Simulation summary

PbZnSe2 (lead zinc selenide) [P3m1], external pressure of 2 GPa / LDA / calculated electronic band gap 0.15 eV
Na2S [P63/mmc], at 2 GPa / HSE06@PBE / calculated electronic band gap 2.85 eV
Pb2HfTiO6 (lead hafnium titanium oxide) [Amm2] / rSCAN / calculated electronic band gap 2.62 eV
Ca2HfSnO6 (calcium hafnium tin oxide) [I4/m], lattice fixed to that of Sr2HfSnO6 / HSE06@PBE / calculated electronic band gap 5.09 eV
La3Ag [P63/mmc] / AM05 / calculated electronic band gap 0.00 eV
Cs2Sn2Cl3Br3 [P-4m2] / PW91 / calculated electronic band gap 0.74 eV [measured: CsSnCl1.5Br1.5 (alloy, Pm-3m): band gap = 2.26 eV (diffuse reflectance)]
B2PN, nanosheet, uniaxial ε = -0.8% along the shortest lattice translation / GGA-PBEsol / calculated electronic band gap 1.50 eV
SnSi3O8 [C2] / GGA-PBE / calculated electronic band gap 3.59 eV
Cs2Pb2Cl3Br3 [P4mm] / HSE06@PBE / calculated electronic band gap 2.32 eV [measured: CsPbBr1.5Cl1.5 (alloy, Pnma): band gap = 2.6 eV (diffuse reflectance)]
InYAl2N4 (indium yttrium aluminum nitride) [P-42m] / rVV10 / calculated electronic band gap 1.15 eV
Ba2LaTaO6 [C2/m] / GGA-PBE / calculated electronic band gap 3.66 eV
ScYAl2As4 (scandium yttrium aluminum arsenide) [I4/mmm] / GGA-PBE / calculated electronic band gap 0.00 eV
W2Mo intermetallic [P-3m1], +0.75% (0001) biaxial strain / SCAN / calculated electronic band gap 0.00 eV
HfSn3O8 (hafnium tin oxide) [P-4m2], external pressure of 4 GPa / GGA-PBE / calculated electronic band gap 1.30 eV
ordered W0.25Mo0.75Se2 [Pmm2], +0.75% (010) biaxial strain / GLLB-SC / calculated electronic band gap 1.33 eV
SiC [P3m1] / HSE06@PBE / calculated electronic band gap 2.69 eV [measured: SiC (21R): band gap = 2.85 eV (4 K, indirect, exciton energy gap (exciton binding energy not added))]
Ge2Y2Te5 [P-3m1], -1.5% (0001) biaxial strain / LDA / calculated electronic band gap 0.95 eV
ZrAlInC (zirconium aluminum indium carbide) [P-6m2] / r²SCAN / calculated electronic band gap 0.00 eV
ordered Sn0.5Si0.5C [P-4m2], +3% (110) biaxial strain, out-of-plane dimension fixed / HSE06@PBE / calculated electronic band gap 1.67 eV
GaAl2Sb3 (gallium aluminum antimonide) [Imm2], ε_[010] = +2.25%, uniaxial / HSE06@PBE / calculated electronic band gap 1.27 eV
TiSnS2Se2 [Pm], lattice fixed to that of ZrSnS2Se2 / PBE+D3(BJ) / calculated electronic band gap 0.00 eV
ordered Ga0.5Al1.5S3 [R3], +0.8% (0001) biaxial strain / HSE06+D3(BJ) / calculated electronic band gap 2.80 eV
In2CS [R3m] / r²SCAN / calculated electronic band gap 0.00 eV
Au [Im-3m] / optB86b-vdW / calculated electronic band gap 0.00 eV [measured: Au (Fm-3m): band gap = 0 eV (a metal, no gap)]
CuAlTe2 [P3m1], +1% biaxial strain in the (0001) plane, other dimensions held / rSCAN / calculated electronic band gap 0.00 eV [measured: unstrained CuAlTe2 (I-42d): band gap = 2.06 eV]
Sc2AlGa3N6 (scandium aluminum gallium nitride) [Pm] / GGA-PBEsol / calculated electronic band gap 0.59 eV
cubic perovskite CsPbCl3 / r²SCAN / calculated electronic band gap 2.48 eV
NiCu8Sb3 (nickel copper antimonide) [I-4m2], ε_[001] = -1%, uniaxial / GGA-PBEsol / calculated electronic band gap 0.00 eV
HfSiO4 [F-43m] / HSE06+D3(BJ) / calculated electronic band gap 6.32 eV [measured: HfSiO4 (amorphous): band gap = 6.0 eV]
monoclinic Li2ZrO3 [C2/c], -1% biaxial strain in the (001) plane / GGA-PBEsol / calculated electronic band gap 3.84 eV [measured: unstrained Li2ZrO3 (C2/c): smallest direct gap = 5.5 eV (powder, UV-vis diffuse reflectance)]
Ta4RuS8 (tantalum ruthenium sulfide) [P-3m1], -1.5% (0001) biaxial strain / LDA (VWN) / calculated electronic band gap 0.00 eV
BiSbTe3, nanosheet, isotropic in-plane strain of +0.5% / GLLB-SC / calculated electronic band gap 1.38 eV